First-principles data

At the HSE06 level, a film, in (100) orientation, of TiNb₂Ga₂ (ca. 14 Å thick, in the ordered crystal's own setting, outermost Ga sites occupied by Ge) (remark: doubtful) shows an electron work function of 4.16 eV.
According to r2SCAN+SOC, the (100) surface of Ru3Ga2Al in Cmmm (6.3 Å film) has an electron work function of 4.72 eV.
According to PBEsol, the (110) surface plane of Hf₄CuZn₃ in P4/mmm (11.4 Å thick layer) has an electron work function of 4.29 eV.
According to HSEsol, As substituting for Se (next to 1 Mo and 2 Ti) in a sheet of TiMoSe4 (12.5% As) (remark: doubtful) has an electron work function of 5.67 eV.
At the HSE06 level, the (10-10) surface plane of La₂RuIr₃ in P6₃/mmc (9.4 Å thick layer) shows an electron work function of 2.61 eV.
According to r2SCAN+SOC, the (110) surface of CuSnSb2 in I-42d (10.9 Å film) has an electron work function of 4.73 eV.
At the r2SCAN level, the (110) surface plane of Nb₄Mo in I4/m (5.1 Å thick layer) shows an electron work function of 3.90 eV.
According to r2SCAN, the (001) surface plane of Ru₄Ni in Immm (6.5 Å thick layer) has an electron work function of 4.23 eV.
According to r2SCAN+SOC, the (010) surface plane of SrAgAl₂Si in Imm2 (8.8 Å thick layer) has an electron work function of 3.67 eV.
According to LDA+SOC, the (001) surface plane of Rb in I4/mmm (5.3 Å thick layer) has an electron work function of 2.09 eV. Experimentally, Rb (Im-3m) has a work function of 2.16 eV.
According to rMS-RPBEl, the (110) surface of Fe3Co2Pd in P4/mmm (7.7 Å film) has an electron work function of 4.62 eV.
At the PBEsol level, the (11-20) surface plane of SrMgPd₂ in R-3m (6.8 Å thick layer) shows an electron work function of 3.57 eV.